{"compound": "triclinic Rb2Sb2SSe3", "space_group": "P1, No. 1", "method": "DFT (PBEsol)", "lowest Γ-point phonon frequency excluding acoustic modes (imaginary reported as negative) [1/cm]": 30.69, "average high-frequency dielectric constant": 5.977, "direction-averaged n(0)": 2.445}
{"compound": "VRuCoCd", "space_group": "P4mm", "method": "r2SCAN meta-GGA", "remark": "doubtful", "mean carrier speed at the Fermi energy [10⁵ m/s]": 2.441}
{"compound": "WSSe", "system": "sheet", "method": "r2SCAN+rVV10", "remark": "doubtful", "conduction band minimum below the vacuum level [eV]": 4.16}
{"compound": "C10H4N2S2", "space_group": "P-1", "system": "+1% biaxial strain in the (010) plane", "method": "DFT-LDA", "electron effective mass m* [m_e]": 2.36}
{"compound": "L12 PdCu3", "system": "uniaxial strain ∥ [111]: -1%", "method": "WC", "volume per atom [Å^3/atom]": 12.3, "lab value": "unstrained PdCu3 (Pm-3m): volume = 12.56 Å³/atom (diffraction)"}
{"compound": "orthorhombic ZrIr2Si", "space_group": "Cmcm, No. 63", "method": "DFT (PBEsol)", "volume per atom [Å^3/atom]": 15.3}
{"compound": "orthorhombic HfTiTa2Si4", "space_group": "Pmmm, No. 47", "method": "MACE-MPA-0 (machine-learned potential)", "remark": "without LO-TO splitting", "top zone-centre optical mode [1/cm]": 379}
{"compound": "Ca3SiO5", "space_group": "I4/mcm", "method": "r2SCAN meta-GGA", "enthalpy of formation [eV atom⁻¹]": -3.27, "lab value": "Ca3SiO5 (phase not stated): formation enthalpy = -688.1 kcal/mol (single crystal, 298 K)"}
{"compound": "triclinic PBr2", "space_group": "P-1, No. 2", "method": "vdW-DF-C09", "harmonic average of the effective mass of holes over crystal directions [m_e]": 1.031}
{"compound": "BaVO3", "space_group": "Pm-3m", "method": "SCAN", "remark": "doubtful", "largest atomic spin magnetic moment [μ_B]": 1.056}
{"compound": "cubic tungsten", "space_group": "Im-3m, No. 229", "system": "under uniaxial strain of -1.5% in the [110] direction, other dimensions fixed", "method": "HSEsol", "density of states within about 0.2 eV of the Fermi energy [states/eV per atom]": 0.292, "mean carrier speed at the Fermi energy [10⁵ m/s]": 10.22}
{"compound": "orthorhombic Ta2Al3", "space_group": "Cmcm, No. 63", "system": "under 15 GPa pressure", "method": "r2SCAN meta-GGA", "volume per atom [Å^3/atom]": 15.0}
{"compound": "tetragonal RhCo3Ni2Ga6", "space_group": "I4/mmm, No. 139", "method": "HISS", "remark": "doubtful", "volume per atom [Å^3/atom]": 12.5}
{"compound": "rhombohedral krypton", "space_group": "R-3m, No. 166", "method": "MVS", "strong-absorption onset (α = 10 μm⁻¹) [eV]": 9.643, "reflectivity R(λ = 589 nm) [%]": 2.137, "n at 589 nm": 1.342, "k (589 nm)": 0.000, "n at 193 nm": 1.412, "k (193 nm)": 0.000, "lab value": "Kr (solid, Fm-3m): refractive index = 1.367 (at 589 nm, 67 K)"}
{"compound": "orthorhombic TiTa3B4", "space_group": "Pmm2, No. 25", "system": "uniaxial strain ∥ [001]: +1.2%", "method": "r2SCAN meta-GGA", "volume per atom [Å^3/atom]": 11.2}
{"compound": "orthorhombic Ce2N2Cl5", "space_group": "Cmmm, No. 65", "method": "HSE06 hybrid DFT", "density of states within about 0.2 eV of the Fermi energy [states/eV per atom]": 0.683}
{"compound": "Nb4Al3", "space_group": "I4/mmm", "method": "r2SCAN meta-GGA", "density of states within about 0.2 eV of the Fermi energy [states/eV per atom]": 0.844}
{"compound": "tetragonal LaFe4Al8", "space_group": "I4/mmm, No. 139", "system": "under biaxial strain of -0.75% in the (001) plane", "method": "DFT (PBEsol)", "out-of-plane strain ε⊥ for the (001) orientation [%]": 0.292}
{"compound": "VCu3", "space_group": "P63/mmc", "method": "DFT (PBEsol)", "density of states within about 0.2 eV of the Fermi energy [states/eV per atom]": 0.887, "largest atomic spin magnetic moment [μ_B]": 1.626}
{"compound": "CsCl-type tin telluride", "method": "WC", "enthalpy of formation [eV atom⁻¹]": -0.10, "lab value": "SnTe (Fm-3m): formation enthalpy = -61.3 kJ/mol (298 K)"}
{"compound": "orthorhombic CoPt3Ni2Si3", "space_group": "Imm2, No. 44", "method": "DFT-LDA", "calculated energy band gap [eV]": 0.00}
{"compound": "HfRh4In2Si", "space_group": "P4/mmm", "method": "HSE06 hybrid DFT", "volume per atom [Å^3/atom]": 15.5}
{"compound": "trigonal Cd5MgSSe5", "space_group": "P3m1, No. 156", "method": "PBE0", "strong-absorption onset (α = 10 μm⁻¹) [eV]": 3.509, "reflectivity R(λ = 589 nm) [%]": 16.99, "n at 589 nm": 2.402, "k (589 nm)": 0.000, "n at 193 nm": 2.394, "k (193 nm)": 1.511}
{"compound": "hexagonal RbCdCO3H", "space_group": "P-6m2, No. 187", "method": "r2SCAN meta-GGA", "volume per atom [Å^3/atom]": 14.4}
{"compound": "hexagonal RbTiBr3", "space_group": "P6_3/mmc, No. 194", "method": "HSE06 hybrid DFT", "remark": "doubtful: the k-mesh, or the interpolation on it, may be too coarse", "largest atomic spin magnetic moment [μ_B]": 0.765}
{"compound": "monoclinic NiRh7Pd2", "space_group": "C2, No. 5", "method": "DFT (PBEsol)", "density of states within about 0.2 eV of the Fermi energy [states/eV per atom]": 1.591, "DOS spin polarization near EF [%]": -1.19, "largest atomic spin magnetic moment [μ_B]": 0.233}
{"compound": "WMoAuAl5", "space_group": "Pmm2", "method": "DFT-LDA", "volume per atom [Å^3/atom]": 14.7}
{"compound": "TaPb2", "space_group": "Fddd", "system": "+1% uniaxial strain along [010]", "method": "r2SCAN meta-GGA", "volume per atom [Å^3/atom]": 24.3}
{"compound": "triclinic Cu3As2O8", "space_group": "P-1, No. 2", "method": "r2SCAN+rVV10", "remark": "not the ground state", "calculated energy band gap [eV]": 0.87}
{"compound": "CdGa2SiAs4", "space_group": "I-42m", "method": "r2SCAN meta-GGA", "density ρ [g cm⁻³]": 5.140, "mean nearest-neighbor separation [Å]": 2.422, "cell length a [Å]": 5.784, "lattice parameter c [Å]": 11.19, "⟨dNN⟩ (Si site, 4-fold coordination) [Å]": 2.363}
{"compound": "SrSb4O6Br2", "space_group": "I4/mmm", "system": "-0.75% biaxial strain in the (001) plane", "method": "SevenNet-l3i5+D3(BJ) (machine-learned potential)", "volume per atom [Å^3/atom]": 17.5}
{"compound": "orthorhombic Mg2Zn2SSe2Te", "space_group": "Amm2, No. 38", "method": "DFT (PBEsol)", "electron effective mass m* [m_e]": 0.16}